Computed values

Ba2Gd2O5 [P4mm, no. 99] was studied in r2SCAN+rVV10, where its cell volume per atom equals 18.6 Å³ per atom. Within the study of a defect (r2SCAN+rVV10, against HSE06's band edges), H in an interstitial position in Ag2GeHgSSe3 [Cm, no. 8] is found to have a defect formation energy E_f (E_F at midgap, most favorable chemical potentials) of 0.95 eV. Al4Si3O12 [P-1] was studied in r2SCAN meta-GGA, where its ΔE_f equals -3.13 eV atom⁻¹. C8CaHf15N8 [Pm, no. 6] was studied in DFT-LDA, where its ΔE_f equals -1.58 eV atom⁻¹. Within r2SCAN meta-GGA, HfO4Sn [P2_1/c, no. 14] is found to have a cell volume per atom of 12.3 Å³ per atom. Within r2SCAN meta-GGA, a B2CaMnO6(10-14) slab [R-3, no. 148] (on: cation) is found to have an energy of adsorption of NH3 at a metal or metalloid ion site of -1.62 eV. Within r2SCAN meta-GGA, CuHf2N4Sc [P-3m1, no. 164] is found to have a magnetization M of 0.00 μB/atom. Within r2SCAN meta-GGA, Cu5S3 [R-3m] (no spin) is found to have a theoretical density of 5.20 g cm⁻³, an atomisation energy per atom of 3.75 eV atom⁻¹ and a DOS at the Fermi level of 0.283 per eV per atom. a Cu2GeNi2Zn3(01-18) slab [R-3m, no. 166] was studied in r2SCAN meta-GGA (remark: on (01−18), nearest to Ni), where its DFT-r2SCAN reaction barrier for H2 dissociation starting from the free molecule and clean surface equals 0.08 eV. C3CsN3Ru [Fm-3m, no. 225] (no spin) was studied in r2SCAN meta-GGA, where its ΔE_f equals -0.25 eV atom⁻¹. Within r2SCAN meta-GGA, La2MgSi2 [Immm, no. 71] is found to have a K_0 of 63 GPa. Within HSE06 hybrid DFT, K4O25W6Zn5 [R3, no. 146] is found to have a calculated band gap E_g of 5.15 eV. FLi3O8Tc2 [Pnma, no. 62] was studied in r2SCAN+rVV10, where its theoretical density equals 3.31 g cm⁻³, its energy above the lowest-energy combination of other phases equals 8 meV per atom and its atomisation energy per atom equals 4.98 eV atom⁻¹. Within HSE06 hybrid DFT, RuTeSe [P213] is found to have a calculated minimum vertical gap between the valence and conduction bands of 1.34 eV. Measurements on Pb3O4 (P42/mbc) find a formation enthalpy of -718.6 kJ/mol (298 K, Kubaschewski thermochemical tables). Within r2SCAN+rVV10, lead(II,IV) oxide (Pb3O4) [P4_2/mbc, no. 135] is found to have a ΔE_f of -1.20 eV atom⁻¹. Within r2SCAN+U, at the ground state's structure, ordered LiSr0.5Ca0.5GaN2 [P2_1/c, no. 14] is found to have an estimated E_C − E_5d(Ce³⁺) of 0.06 eV.